formula & space group & system & functional & result & lab value \\
\hline
Pb4BiSbBr2 & P-1 & - & DFT (r2SCAN) & formation energy per atom -0.40 eV atom⁻¹ & - \\
FeNi$_{3}$ & Pmmm & - & hybrid DFT (HSE06) & calculated E$_{gap}$ 0.00 eV & - \\
Fr3RbAu4 & Pmmm & - & DFT (PBEsol) & V/N 36.2 Å3/atom & - \\
wolframite TaInO$_{4}$ & - & +1% (010) biaxial strain & DFT (PBEsol) & V/N 12.2 Å3/atom & unstrained TaInO4 (P2/c): volume = 11.98 Å³/atom (diffraction) \\